DFT (PBE) gives L12 Ir3Nb a C44 of 248.1 GPa, a ν (Hill average) of 0.233, a polycrystalline longitudinal sound velocity of 5.641 km s⁻¹, a polycrystalline transverse sound velocity of 3.327 km s⁻¹ and a Debye temperature ΘD from the average sound velocity of 444.9 K.
PET-OMAD-S (machine-learned potential) gives hexagonal NbHfC2 [P-6m2] a C44 of 14.58 GPa and a ν (Hill average) of 0.367.
PET-OMAD-S (machine-learned potential) gives hexagonal VN [P-6m2] (fixed TaN cell) a C44 of 87.99 GPa, a ν (Hill average) of 0.114, a polycrystalline longitudinal sound velocity of 7.358 km s⁻¹, a polycrystalline transverse sound velocity of 4.855 km s⁻¹ and a Debye temperature ΘD from the average sound velocity of 719.5 K. Experiment gives VN (Fm-3m) a Poisson's ratio of 0.256 (film, VRH average of measured elastic constants). Experiment gives unstrained VN (NaCl type, Fm-3m) a Debye temperature of 527 K (298 K, diffraction, X-ray Debye-Waller factors).
DFT (PBEsol) gives B2 AuLu [Pm-3m] a C44 of 47.74 GPa, a direction-averaged Drude plasma frequency of 5.902 eV, a ⟨ρλ⟩ (orientational average) of 11.39 10⁻¹⁶ Ω m², a ν (Hill average) of 0.327, a polycrystalline longitudinal sound velocity of 3.333 km s⁻¹ and a polycrystalline transverse sound velocity of 1.690 km s⁻¹.